DFT results

Rh2NiAl4 (space group R-3m), biaxially strained by -3% in the (0001) plane; r2SCAN; atomic volume: 14 Å³ per atom
SnSi2O6 (space group C222), biaxially strained by +1.2% in the (001) plane; rigid-ion Morse (force field); atomic volume: 17 Å³ per atom
4H-ZnS; PET-MAD-S 1.6 (machine-learned potential); atomic volume: 20 Å³ per atom [measured: volume 19.81 Å³/atom (4-layer polytype, diffraction)]
wolframite-type NiMoO4, uniaxial strain ε = -0.8% along [010]; SevenNet-0 (machine-learned potential); atomic volume: 11 Å³ per atom
ReSnTeS2Se (space group Cm), -3% biaxial strain in the (010) plane; PBEsol; atomic volume: 22 Å³ per atom
K2CuC2O6 (space group Fdd2), at 3 gigapascals; CHGNet 0.3.0 (machine-learned potential); atomic volume: 13 Å³ per atom [measured: K2CuC2O6 (Fdd2) at ambient pressure: volume 14.11 Å³/atom (diffraction)]
CdZr3O (space group Cmcm); r²SCAN+rVV10; atomic volume: 18 Å³ per atom
Ni3Sb4 (space group C2/m), at 7.5 gigapascals; PBEsol; atomic volume: 17 Å³ per atom
Cd3HgSe4 (space group Amm2); mBEEF; atomic volume: 29 Å³ per atom
Ti2Mo5 (space group I4/mmm); PBEsol; atomic volume: 15 Å³ per atom
MnFe8Ni3 (space group Pmmm), at 10 gigapascals; SevenNet-l3i5 (machine-learned potential); atomic volume: 11 Å³ per atom
PdCu3Au (space group Cm), at 8 gigapascals; PET-OMat-S (machine-learned potential); atomic volume: 13 Å³ per atom
Cs2IrF6 (space group Fm-3m); PBEsol; atomic volume: 20 Å³ per atom [measured: Cs2IrF6 (P-3m1): volume 18.78 Å³/atom (296 K, diffraction)]
Cu7Ag2 (space group P-31m); MACE-MPA-0 (machine-learned potential); atomic volume: 13 Å³ per atom
TiAuAl (space group P63/mmc), biaxially strained by +1.5% in the (10-10) plane; PET-OMat-S (machine-learned potential); atomic volume: 17 Å³ per atom
PdNiCu3 (space group C2/c); MACE-MPA-0 (machine-learned potential); atomic volume: 13 Å³ per atom